## I41/a CaMoO4(001) on R-3m Sb2Te3(0001)
r2SCAN+rVV10 results
work of separation: 0.278 J/m²
shortest distance across: 3.20 Å
interface dipole: 0.233 eV

## InSiTe3 (0001) (P-31m) covered by ZrSi2 (010) (Cmcm)
r2SCAN+rVV10 results
shortest distance across: 2.74 Å
interface dipole: -0.102 eV

## SrMg2As2 (10-11) (P-3m1) covered by RuAl (110) (Pm-3m)
r2SCAN+rVV10 results
remark: this method failed a lab check: work of separation
work of separation: 1.51 J/m²

## Nd (0001) (P6_3/mmc) contact to RuGa2 (010) (Fddd)
r2SCAN+rVV10 with HSE06 band edges results
remark: this method failed a lab check: a barrier's change between two metals on one substrate; 4f levels left out
electron barrier: 0.782 eV
hole barrier: -0.192 eV

## Sc3TaN4 in Cmmm
r²SCAN results
volume: 11.0 Å³/atom

## In0.25Al0.125Ga0.625As/InAs0.75P0.25 on InP(001)
HSE06+SOC results
electron barrier from the first layer into the second: -0.248 eV
hole barrier from the first layer into the second: 0.0128 eV
theoretical first layer's gap: 0.805 eV
theoretical second layer's gap: 0.570 eV

## CuAlO2 (01-12) (R-3m)/La2O3 (0001) (P-3m1) heterojunction
r2SCAN+rVV10 with HSE06 band edges results
valence offset (film less substrate): 0.971 eV
conduction offset (film less substrate): -0.806 eV

## Cu3TaSe4 (110) (P-43m)/CuInS2 (110) (I-42d) heterojunction
r2SCAN+rVV10 with HSE06 band edges results
valence offset (film less substrate): 0.277 eV
conduction offset (film less substrate): 1.48 eV

## CuGaSe2 (110) (I-42d) covered by AgCl (110) (Fm-3m)
r2SCAN+rVV10 results
work of separation: 0.811 J/m²
shortest distance across: 2.37 Å
interface dipole: 0.260 eV

## CaCN2 (01-12) (R-3m)/SrAu2O4 (112) (I4_1/a) heterojunction
r2SCAN+rVV10 with HSE06 band edges results
valence offset (film less substrate): 0.277 eV
conduction offset (film less substrate): 2.00 eV

## ZnS (110) (F-43m)/Gd2Sn2O7 (110) (Fd-3m) heterojunction
r2SCAN+rVV10 with HSE06 band edges results
remark: 4f levels left out
valence offset (film less substrate): 1.60 eV
conduction offset (film less substrate): 0.448 eV

## RuSb2 (010) (Pnnm) covered by Te (10-10) (P3_121), coincidence cell 2
r2SCAN+rVV10 results
work of separation: 0.812 J/m²
shortest distance across: 2.59 Å
interface dipole: -0.348 eV

## Al (110) (Fm-3m) contact to ZnGeP2 (101) (I-42d)
r2SCAN+rVV10 with HSE06 band edges results
remark: this method failed a lab check: a barrier's change between two metals on one substrate
electron barrier: 1.02 eV
hole barrier: 0.845 eV

## SrSi2 in P4332
r²SCAN results
volume: 23.4 Å³/atom
experiment: volume = 23.04 Å³/atom (diffraction)

## ML α-In2Se3 (octahedral In down)/Ti (11-20) interface
r2SCAN+rVV10 results
remark: the sheet didn't stay whole
unrelaxed work of separation: 6.63 J/m²
spacing: 0.865 Å
work function of the contact: 3.32 eV
change of vacuum level on adding the sheet: 1.14 eV

## SrTiO3 (100) (Pm-3m) covered by YN (100) (Fm-3m)
r2SCAN+rVV10 results
work of separation: 1.38 J/m²
shortest distance across: 2.01 Å
interface dipole: -1.46 eV

## P4/nmm LaCuOSe(100) on F-43m YNiSb(110)
r2SCAN+rVV10 with HSE06 band edges results
valence offset (film less substrate): -1.35 eV
conduction offset (film less substrate): 0.876 eV

## MoO2 (10-1) (P2_1/c) contact to Li2PdO2 (001) (Immm), coincidence cell 2
r2SCAN+rVV10 with HSE06 band edges results
remark: this method failed a lab check: a barrier's change between two metals on one substrate
electron barrier: 2.18 eV
hole barrier: 1.07 eV

## Fd-3m LaRu2(110) on Fm-3m TiN(100)
r2SCAN+rVV10 results
work of separation: 2.82 J/m²
shortest distance across: 1.99 Å
contact potential: 0.884 eV

## Y2MoO6 (100) (C2/c) covered by TaB (111) (Cmcm)
r2SCAN+rVV10 results
shortest distance across: 1.51 Å
interface dipole: 0.351 eV

## ScAs (100) (Fm-3m) covered by Co2MnSi (110) (Fm-3m)
r2SCAN+rVV10 results
work of separation: 2.24 J/m²
shortest distance across: 2.38 Å
contact potential: 0.443 eV

## Pd3Pb2Te2 homobilayer
r2SCAN+rVV10 results
remark: this method failed a lab check: normal stiffness
normal stiffness: 79.7 GPa/nm

## Pd (111) (Fm-3m) covered by Pt (111) (Fm-3m)
r2SCAN+rVV10 results
work of separation: 4.04 J/m²
shortest distance across: 2.75 Å
contact potential: 0.548 eV

## copper containing dissolved gallium at 700 kelvin
r²SCAN results
free energy of segregation to grain boundaries: -0.227 eV
segregation energy at the deepest site: -0.296 eV
volume added per dissolved atom: 2.93 Å³

## BeS (100) (F-43m) covered by Ga2O3 (10-11) (R-3c), coincidence cell 2
r2SCAN+rVV10 results
work of separation: 1.47 J/m²
shortest distance across: 1.51 Å
interface dipole: -0.383 eV

## Nb3Hf on amorphous SiO2
r²SCAN results
remark: a learned potential made the glass
effective work function: 3.79 eV
work function of the parted electrode: 3.63 eV
unrelaxed work of separation: 2.41 J/m²

## Ag (111)/Sn-ended 211 MAX-structured Ti2SnC (0001) interface
r2SCAN+rVV10 results
work of separation: 1.87 J/m²
work of adhesion (at most twice the metal's surface energy): 1.87 J/m²
contact angle: 59.6 degrees
spacing: 2.60 Å

## PbS (110) (Fm-3m) covered by InP (110) (F-43m), coincidence cell 2
r2SCAN+rVV10 results
work of separation: 1.03 J/m²
shortest distance across: 2.57 Å
interface dipole: 0.732 eV

## Ga (010)/Ta-ended TaN (0001) (ε-TaN type) interface
r2SCAN+rVV10 results
work of separation: 4.31 J/m²
work of adhesion (at most twice the metal's surface energy): 2.64 J/m²
contact angle: 0 degrees
spacing: 1.85 Å

## NaCaSi2 in Cmcm
r²SCAN results
volume: 24.0 Å³/atom

## P-3m1 MgBr2(0001) on C2/c LaNbO4(110), fit 3
r2SCAN+rVV10 results
work of separation: 0.268 J/m²
shortest distance across: 3.13 Å
interface dipole: 0.0553 eV

## BP (110) (F-43m) covered by PdGe (101) (Pnma)
r2SCAN+rVV10 results
remark: this method failed a lab check: work of separation
work of separation: 1.66 J/m²